Computed values

r2SCAN gives the (110) surface plane of BiSnIn (F-43m) (5.2 Å film) a nearest-neighbor distance averaged over all atoms of 3.048 Å, a distance between the top and bottom atomic planes of the slab of 3.296 Å and a shortest interatomic distance of 3.001 Å.
WC gives a Ta atom occupying a Mo lattice site (TaMo) in MoYN<sub>3</sub> (C2/c) (1 in 8) a net magnetic moment of the simulation cell (spin only) of 0.968 μB and a highest spin moment of any atom of 0.540 μB.
r2SCAN gives palladium disulfide (PdS<sub>2</sub>) (Pnnm) an a-axis lattice constant of 4.821 Å, a b lattice parameter of 5.749 Å, a unit cell dimension c of 3.845 Å, a density of 5.314 g cm⁻³, a nearest-neighbor distance averaged over all atoms of 2.160 Å and an average bond length from Pd to its 6 closest atoms of 2.518 Å. Experiment gives PdS2 (Pbca) a density of 4.91 g/cm³.
LDA gives a neutral O interstitial in Hf4FePt (P4/mcc) (24-atom cell) a DOS near E<sub>F</sub> (about ±0.4 eV) of 0.981 states/eV per atom.
r2SCAN predicts that a neutral vacancy on the Ru sublattice (VRu) in NiRuTa<sub>2</sub>Si<sub>2</sub> (R3m) (24-atom cell, from the pure elements) has an E<sub>f</sub> of 2.72 eV.
PBEsol gives La2CuCoGe4 (Pm) a volume of 19.1 Å^3/atom.
HSE06 predicts that Co<sub>3</sub>RhIr<sub>2</sub> (P3m1) has a calculated electronic band gap of 0.00 eV.
HSE06 predicts that an As atom occupying a Se lattice site (AsSe) (site 2 of 2) in Cu<sub>2</sub>LuLaO<sub>2</sub>Se<sub>2</sub> (P4mm) (1 in 8) (remark: doubtful: it includes the strain energy of another functional's geometry) has a ΔE<sub>sub</sub> of 1.73 eV.
HSE12s gives Lu2C3N6 (R32) a volume of 15.4 Å^3/atom. Experiment gives it a volume of 15.16 Å³/atom (293 K, diffraction).
evGW0@r²SCAN predicts that a Pt atom occupying an Ir lattice site (PtIr) in iridium pernitride (IrN<sub>2</sub>) (P2<sub>1</sub>/c) (1 in 12) (remark: doubtful) has a calculated widest band gap in the vicinity of the Fermi level of 0.385 eV and a calculated energy separation between the highest filled and lowest empty states of 0.385 eV.
r²SCAN+SOC predicts that the (10-10) surface plane of Zn<sub>6</sub>La<sub>2</sub>Ge<sub>3</sub> (P-62m) (6.6 Å film) has a work function Φ of 3.24 eV.
rMS-RPBEl predicts that a Co atom occupying a Ru lattice site (CoRu) in RuOsP<sub>4</sub> (P2/m) (1 in 8) has a net magnetic moment of the simulation cell (spin only) of 1.004 μB and a highest spin moment of any atom of 0.687 μB.
r2SCAN gives a neutral Ni-on-Co antisite in LaCoNi (P-6m2) (24-atom cell, from the pure elements) an E<sub>f</sub> of -0.92 eV.
M06-2X gives Se2O (C2) (remark: doubtful) a 589 nm refractive index of 2.694.
r²SCAN+SOC predicts that a Ta atom occupying a Zr lattice site (TaZr) (13-fold site) in In<sub>2</sub>CoZr<sub>6</sub> (P-62m) (1 in 18) has a ΔE<sub>sub</sub> of 0.95 eV.
PBEsol gives Co<sub>7</sub>P<sub>4</sub> (P-6m2) a DOS near E<sub>F</sub> (about ±0.4 eV) of 1.008 states/eV per atom, a spin polarisation near the Fermi level of -25.10 % and a highest spin moment of any atom of 0.844 μB.